Calculated properties

Within LDA, tetragonal Ta2O5 (space group I4/mmm) is found to have a volume of 18.4 Å³/atom. In the lab, Ta2O5 (Pmmm) shows a volume of 12.73 Å³/atom (diffraction).
thortveitite-type In2Ge2O7 (space group C2/m) (under uniaxial strain of +2.4% in the [001] direction, other dimensions fixed) was studied in PBEsol, where its hole mass (harmonic mean over directions) equals 1.250 m_e, its energy relative to the unstrained cell equals 4.710 meV/atom and its uniaxial stress, positive in tension equals 4.801 GPa.
rhombohedral ScCdInO4 (space group R3m) was studied in HSE06, where its computed smallest direct gap equals 2.818 eV.
V2FeNiS2 (space group Pm) was studied in PET-OMat-S (machine-learned potential) (remark: without LO-TO splitting), where its top optical phonon equals 436 cm-1.
trigonal ZnCdHg2S2Te2 (space group P3m1) ((0001)-plane biaxial strain: -1%) was studied in Stillinger-Weber (force field), where its energy relative to the unstrained cell equals 1.610 meV/atom and its mean in-plane stress, positive in tension equals -0.942 GPa.
Within HSE06@PBE, an atomically thin sheet of GaSe (+1.2% equibiaxial in-plane strain) is found to have a computed band gap of 2.69 eV.
Within PBE+U, monoclinic BaCoMnF7 (space group C2) is found to have an energy of formation of -3.09 eV/atom.
Within SevenNet-0 (machine-learned potential), zinc-blende InP (space group F-43m) is found to have a bulk modulus of 58 GPa. Experimentally, it has a bulk modulus of 71 GPa (from measured elastic constants).